compound, space group, case, theory, remark, result, experiment
L12 CoPt₃, -, +2% equibiaxial strain in (110), vdW-DF-cx, -, theoretical band gap 0.00 eV, -
Co2Ga3, P-3m1, -, PBEsol+DMFT, -, largest screened d-shell local moment in the paramagnetic phase 0.221 μB; largest instantaneous d-shell magnetic moment 1.384 μB; quasiparticle mass enhancement 1/Z 1.413, -
LiZrPdAl, "P4₂/mmc, tetragonal", -, GGA-PBEsol, -, V/N 16.0 Å^3/atom, -
C₁₈H₁₆Cl₂N₄O₂Te₂, "P-1, triclinic", -, MGGAC, -, directionally averaged hole effective mass (harmonic mean) 2.785 m₀, -
strontium indium oxide, "Ama2, orthorhombic", -, HSEsol, -, theoretical band gap 2.69 eV, "SrIn2O4 (tunnel structure, Pnma): band gap 3.6 eV"
Pb₂MgZnSe₄, "Pm, monoclinic", lattice parameters set to Pb₂CdZnSe₄ values, B1WC, -, theoretical min. direct gap 2.592 eV, -
titanium monosulphide, "P-6m2, hexagonal", at 16 gigapascals, LDA, -, V/N 12.9 Å^3/atom, TiS (R-3m) at ambient pressure: volume 14.86 Å³/atom (diffraction)
SOCl2, P21/c, at 2 GPa, HSE06+D3, doubtful, average electron effective mass 1.96 m₀, -